LiLaGdTe3 [Cmcm]
functional: DFT-PBE
largest local moment: 6.82 μ_B
net magnetization: 0.00 T
absolute value of the spin polarization at E_F: 0.0 %
energy gain of the FM state over the most stable alternative spin configuration: -5 meV per magnetic atom

MgZrF6 [R-3]
functional: DFT-r2SCAN
compression modulus: 10 GPa

rhombohedral strontium ferrate(IV) [R3m]
functional: DFT-r2SCAN
net magnetization: 0.00 μ_B/atom
observed: SrFeO3 (Pm-3m): saturation moment per atom = 0.7 μB (in a saturating field, 4 K, pulsed-field magnetization along [111])

hexagonal tantalum phosphide [P-6m2]
functional: DFT-r2SCAN
shear elastic modulus: 132 GPa
Young modulus: 329 GPa

rhombohedral Sb3AsTe3 [R3m]
functional: r2SCAN+rVV10
theoretical density: 6.45 g/cm3
energy of cohesion: 2.78 eV per atom

triclinic LiMnO5As [P-1]
functional: r2SCAN+U+rVV10
net magnetization: 0.00 μ_B/atom

RbCo2O3(TeO3) [R3]
functional: r2SCAN+rVV10
remark: the magnetic order is undecided
largest local moment: 2.77 μ_B
net magnetization: 0.00 T
energy gain of the FM state over the most stable alternative spin configuration: 0.0 meV per magnetic atom

monoclinic Mg3Br4Cl2 [C2/m]
functional: DFT-HSE06
theoretical minimum vertical gap between the valence and conduction bands: 5.94 eV